Calculated properties

Formula  Symmetry  System  Method  Result  lab value
TaVW2S8  Pmm2, orthorhombic  on the lattice of TaNbW2S8  PBE+D3(BJ)  density of states within about 0.4 eV of the Fermi level 0.283 states/eV per atom; spin polarisation near the Fermi level -16.52 %; largest spin moment on one atom 0.907 μB  -
ordered Ta0.5Nb0.5C  P-3m1, trigonal  -  DFT-PBEsol  density of states within about 0.4 eV of the Fermi level 0.327 states/eV per atom; energy relative to the P3m1 order 1.740 meV/atom  -
Fe3PtNi8  Pmmm, orthorhombic  -1.5% biaxial strain in the (100) plane  DFT-PBEsol  density of states within about 0.4 eV of the Fermi level 0.899 states/eV per atom; spin polarisation near the Fermi level -55.15 %; largest spin moment on one atom 2.879 μB; energy relative to the unstrained cell 5.093 meV/atom; mean in-plane stress, positive in tension -4.814 GPa  -
Co5Ag6Cu  P3m1, trigonal  -1.2% biaxial strain in the (10-10) plane  DFT-PBE  density of states within about 0.4 eV of the Fermi level 0.768 states/eV per atom; spin polarisation near the Fermi level -61.15 %; largest spin moment on one atom 1.838 μB; energy relative to the unstrained cell 2.838 meV/atom; mean in-plane stress, positive in tension -2.603 GPa  -
Hf3Ni2Si3  Cmcm, orthorhombic  +1.2% biaxial strain in the (100) plane  DFT-PBE  density of states within about 0.4 eV of the Fermi level 0.483 states/eV per atom  -
WTe2  Pmn21  +1.5% shear strain between [010] and [100]  PBE+D3(BJ)  density of states within about 0.4 eV of the Fermi level 0.290 states/eV per atom; energy relative to the unstrained cell 0.950 meV/atom; shear stress 0.816 GPa  -
HfVS4  C2/m, monoclinic  spins ferromagnetic  DFT (LDA)  density of states within about 0.4 eV of the Fermi level 0.567 states/eV per atom; spin polarisation near the Fermi level 35.87 %; largest spin moment on one atom 0.599 μB  -
spinel NiCo2S4  -  -  DFT-PBE  density of states within about 0.4 eV of the Fermi level 0.539 states/eV per atom  -
PbGe11  P3m1  -  GFN1-xTB (tight binding)  density of states within about 0.4 eV of the Fermi level 0.125 states/eV per atom  -
Hf3WSi8  Amm2  -  DFT-r2SCAN  density of states within about 0.4 eV of the Fermi level 0.372 states/eV per atom  -
SmBCO (Ba2SmCu3O7)  -  -  DFT-PBEsol  density of states within about 0.4 eV of the Fermi level 0.660 states/eV per atom; spin polarisation near the Fermi level 55.01 %; largest spin moment on one atom 4.890 μB  -
IrPt2Ni5Si8  Pm  -  r²SCAN+rVV10  density of states within about 0.4 eV of the Fermi level 0.246 states/eV per atom  -
ordered PtSe1.25Te0.75  P3m1, trigonal  -  DFT (LDA)  density of states within about 0.4 eV of the Fermi level 0.347 states/eV per atom  -
TiCoPd3Si10  R3m, rhombohedral  -  DFT-PBE  density of states within about 0.4 eV of the Fermi level 0.415 states/eV per atom  -
AuAg8In2Sb  Amm2, orthorhombic  -0.8% biaxial strain in the (001) plane  DFT-PBEsol  density of states within about 0.4 eV of the Fermi level 0.293 states/eV per atom; energy relative to the unstrained cell 0.937 meV/atom; mean in-plane stress, positive in tension -1.050 GPa  -
ordered CoGe0.25Si0.75  P21, monoclinic  -  DFT-r2SCAN  density of states within about 0.4 eV of the Fermi level 0.540 states/eV per atom  -
TaVN2  P-6, hexagonal  -2% biaxial strain in the (0001) plane  vdW-DF-cx  density of states within about 0.4 eV of the Fermi level 0.244 states/eV per atom  -
In6PAs2Sb3  Cm  -0.5% biaxial strain in the (100) plane  DFT-r2SCAN  density of states within about 0.4 eV of the Fermi level 0.391 states/eV per atom; energy relative to the unstrained cell 0.385 meV/atom; mean in-plane stress, positive in tension -0.454 GPa  -
OsSe2  Pa-3  -3.6% biaxial strain in the (001) plane, other dimensions held  DFT-PBE  density of states within about 0.4 eV of the Fermi level 0.075 states/eV per atom  -
ReWMoO9  P2/m, monoclinic  -  revTPSS  density of states within about 0.4 eV of the Fermi level 0.122 states/eV per atom  -
Sr2Pd5Cd5  P-6m2, hexagonal  +2.4% biaxial strain in the (0001) plane  DFT-PBE  density of states within about 0.4 eV of the Fermi level 0.417 states/eV per atom; mean in-plane stress, positive in tension 2.102 GPa  -
InLiO  P4/mmm  -  DFT-r2SCAN  density of states within about 0.4 eV of the Fermi level 0.130 states/eV per atom  -
ordered Zr0.125Hf0.875Si  Pmmm, orthorhombic  at 4 GPa  DFT (LDA)  density of states within about 0.4 eV of the Fermi level 0.497 states/eV per atom  -
Ni2MnIn  P4/mmm, tetragonal  -  DFT-PBE  density of states within about 0.4 eV of the Fermi level 0.704 states/eV per atom; spin polarisation near the Fermi level -20.92 %; largest spin moment on one atom 3.501 μB  Ni2MnIn (Fm-3m): ordered moment = 3.7 μB (for Mn, 15 K, XMCD)